Computed values

Q: What does DFT-PBEsol give for InLa7 [Fm-3m, cubic] ([110] axis strained by +4.5%, remaining dimensions unchanged) (remark: without LO-TO splitting)?
A: The highest-frequency Γ mode without LO–TO splitting is 98 cm^-1.

Task: estimate the DFT-r2SCAN result for PdBaS2O6 [C2/c, monoclinic] (same cell size and shape as BaPdSe2O6) (remark: without LO-TO splitting).
Answer: highest-frequency Γ mode without LO–TO splitting 1004 cm^-1

Task: estimate the MACE-MPA-0+D3(BJ) (machine-learned potential) result for ZnWO4 [P2/c] (-2% uniaxial strain along [010]) (remark: without LO-TO splitting).
Answer: highest-frequency Γ mode without LO–TO splitting 858 cm^-1
As measured, unstrained ZnWO4 (wolframite, monoclinic, P2/c) has a highest zone-centre phonon of 908 cm⁻¹ (powder, 300 K, Raman scattering).

Q: What does rev-vdW-DF2 give for 1T-hafnium(IV) sulfide ((0001) in-plane biaxial strain of +1.5%) (remark: without LO-TO splitting)?
A: The highest-frequency Γ mode without LO–TO splitting is 320 cm^-1.
Experimentally, unstrained HfS2 (P-3m1) has a highest zone-centre phonon of 338 cm⁻¹ (Raman at room temperature).

Q: What does DFT-HSE06 give for NbB2 (niobium diboride) [P6_3/mmc, hexagonal] (remark: without LO-TO splitting)?
A: The highest-frequency Γ mode without LO–TO splitting is 893 cm^-1.

Task: estimate the PET-OMat-S (machine-learned potential) result for Ti3CN2 [Immm] (remark: without LO-TO splitting).
Answer: highest-frequency Γ mode without LO–TO splitting 650 cm^-1

Task: estimate the DFT-HSE06 result for HfZr4 [Immm] (remark: without LO-TO splitting).
Answer: highest-frequency Γ mode without LO–TO splitting 182 cm^-1

Task: estimate the DFT-HSE06 result for CuPdCo [Imm2, orthorhombic] (remark: doubtful: it relaxed to a cell whose proportions differ from the given one's by over 8%; without LO-TO splitting).
Answer: highest-frequency Γ mode without LO–TO splitting 220 cm^-1

Q: What does DFT-HSE06 give for AlAgAu2 [P4/mmm, tetragonal] (remark: without LO-TO splitting)?
A: The highest-frequency Γ mode without LO–TO splitting is 240 cm^-1.

Q: What does DFT-PBEsol give for YLaAg2Se4 [P2/m, monoclinic] (remark: without LO-TO splitting)?
A: The highest-frequency Γ mode without LO–TO splitting is 185 cm^-1.

Task: estimate the DFT-PBEsol result for half-Heusler FeVSb (remark: without LO-TO splitting).
Answer: highest-frequency Γ mode without LO–TO splitting 285 cm^-1

Task: estimate the PET-OMat-S (machine-learned potential) result for Hg5Mg2Te7 [R3m, rhombohedral] (remark: without LO-TO splitting).
Answer: highest-frequency Γ mode without LO–TO splitting 256 cm^-1